Computed values

rev-vdW-DF2 predicts that MoTiTe4 (P2/m) has an energy of formation of -0.38 eV/atom. PET-MAD-S 1.6+D3(BJ) (machine-learned potential) gives rhombohedral sulfur (under biaxial strain of -0.75% in the (11-20) plane) a volume of 23.4 Å³/atom. Experiment gives unstrained S (R-3) a volume of 23.56 Å³/atom (183 K, diffraction). r2SCAN predicts that B2Al5As4Bi3 (R3m, no. 160) (pressure: 2 GPa) has a volume of 23.1 Å³/atom. HSEsol predicts that lithium (Li) (I4/mmm, no. 139) has a calculated band gap of 0.00 eV. In the lab, Li (phase not stated) shows a band gap of 0 eV (a metal, no gap).